Computed values

formula  symmetry  case  method  remark  result  experiment
Hg3As2I2  #12  -  MACE-MPA-0+D3(BJ) (machine-learned potential)  -  lowest optical phonon frequency at Γ (imaginary shown as negative) 28.96 cm-1  -
BaPbHgO2Br2  Cm  -  DFT-PBEsol  doubtful  orientationally averaged effective hole mass (harmonic average) 2.920 m0  -
CsKPdGe2  #187  -  B3LYP  -  lowest optical phonon frequency at Γ (imaginary shown as negative) 18.29 cm-1  -
Cs2ZnPbCl6  #225  -  hybrid DFT (HSE06)  -  theoretical minimum vertical band gap 4.341 eV  -
ZrRuAg2  #139  -  DFT (LDA)  -  formation energy per atom -0.17 eV/atom  -
Ca2CdC3N6  #12  -  DFT-PBEsol  doubtful: it relaxed to a cell whose proportions differ from the given one's by over 8%  V/N 13.9 A^3/atom  -
CaHfNi2  #123  -  mBEEF  -  formation energy per atom -0.31 eV/atom  -
SrPbBrCl3  Pmm2  -  DFT-PBEsol  doubtful: the cell and its end members may not have kept one structure  mixing energy relative to SrPbCl4 and SrPbBr4 in the P4/mmm structure 8.835 meV/atom  -
Ti2PdAl8  #123  -  DFT-PBEsol  -  elastic constant C33 168.4 GPa; elastic constant C44 71.09 GPa; Poisson's ratio (Voigt–Reuss–Hill average) 0.284; polycrystalline P-wave velocity 6.916 km s⁻¹; speed of sound (shear waves, polycrystal) 3.801 km s⁻¹; θ_D from the mean sound velocity 501.9 K  -
CsRbLi2Hg2S4  #35  -  DFT (r2SCAN)  doubtful  orientationally averaged effective hole mass (harmonic average) 1.187 m0  -
Sn8PbSi  #82  -  DFT-PBEsol  -  elastic constant C33 64.22 GPa; elastic constant C44 28.12 GPa; Poisson's ratio (Voigt–Reuss–Hill average) 0.280; polycrystalline P-wave velocity 3.525 km s⁻¹; speed of sound (shear waves, polycrystal) 1.948 km s⁻¹; θ_D from the mean sound velocity 200.1 K  -
ScTiW4  F-43m  -  hybrid DFT (HSE06)  -  density of states N(E) averaged over approximately E_F ± 0.2 eV 0.615 states/eV per atom  -
GeSiO4  C2221  -  HSE06+BSE  -  E_b^exc of the direct-exciton ground state 1.373 eV; BSE refractive index at 589 nm 1.630  -
MgNi2P2  Fmmm  -  hybrid DFT (HSE06)  -  density of states N(E) averaged over approximately E_F ± 0.4 eV 0.299 states/eV per atom  -
InTeS  #63  at 4.5 GPa  PBEsol+D3(BJ)  doubtful: the result may owe much to the strain of another method's geometry  density of states N(E) averaged over approximately E_F ± 0.2 eV 0.196 states/eV per atom  -
LuBiO3  R-3  at 6 GPa  hybrid DFT (HSE06)  -  theoretical energy band gap 3.62 eV  -
α-V2O5  -  biaxial ε_∥ = -3%, (100) plane  DFT-PBEsol  -  static relative permittivity 21.3  unstrained V2O5 (Pmmn): static permittivity 13.84
D022 NbAl3  -  -  WC  -  density of states N(E) averaged over approximately E_F ± 0.2 eV 0.164 states/eV per atom; mean Fermi velocity ⟨v_F⟩ 2.902 10⁵ m/s  -
Li2Ga2Se3Te  C2  -  DFT-PBEsol  -  orientationally averaged effective hole mass (harmonic average) 0.402 m0; polycrystalline shear modulus in the Voigt-Reuss-Hill approximation 15.95 GPa; E_Hill 41.67 GPa; Poisson's ratio (Voigt–Reuss–Hill average) 0.306; polycrystalline P-wave velocity 3.603 km s⁻¹  -
TaW7  #123  -  DFT-PBEsol  -  formation energy per atom -0.06 eV/atom  -
CoIrGe2  #31  uniaxial [010] strain of -1%  PET-MAD-S 1.6 (machine-learned potential)  without LO-TO splitting  ω_max(Γ) 290 cm-1  -
A15 Mo3Pt  -  -  EAM (force field)  -  V/N 16.0 A^3/atom  volume 15.50 Å³/atom (diffraction)
ZrAuIn  #186  -  HSE12s  -  V/N 20.9 A^3/atom  -
YScCu2O2Se2  #99  -  DFT (r2SCAN)  doubtful  orientationally averaged effective hole mass (harmonic average) 0.640 m0  -
TiAs2  #181  -  v2-sregTM  doubtful  density of states N(E) averaged over approximately E_F ± 0.2 eV 0.497 states/eV per atom  -
delafossite AgAlO2  R-3m  +1.5% biaxial strain in the (10-10) plane  PBEsol on HSE06 bands + spin-orbit coupling  -  orientation-averaged electron mobility at 300 K 113.8 cm²/(V s); mean μ_e in the strained plane at 300 K 137.7 cm²/(V s); out-of-plane electron mobility at 300 K under in-plane strain 66.09 cm²/(V s); directionally averaged hole mobility at 300 K 14.37 cm²/(V s); hole mobility at 300 K averaged over directions in the strained plane 11.74 cm²/(V s); mobility of holes along the normal to the strained plane at T = 300 K 19.64 cm²/(V s)  -
V5Au  Cmmm  -  SevenNet-l3i5 (machine-learned potential)  -  lowest optical phonon frequency at Γ (imaginary shown as negative) 41.90 cm-1  -
GaAl2P2Sb  I-4m2  -  DFT (r2SCAN)  without LO-TO splitting  ω_max(Γ) 422 cm-1  -
Ca4BiSe2I  I4/mmm  -  DFT-PBEsol  -  m_e* 0.30 m0  -
BePbSb2  #122  biaxial ε_∥ = +1%, (100) plane  DFT-PBEsol  -  V/N 28.9 A^3/atom  -
YAlO2S  P4mm  -  MACE-MPA-0 (machine-learned potential)  without LO-TO splitting  ω_max(Γ) 601 cm-1  -
TaMoAs2  Imm2  -2% biaxial strain in the (100) plane  DFT-PBEsol  -  EPC constant λ 0.333; mean free path l_e of conduction electrons at 300 K 7.598 nm  -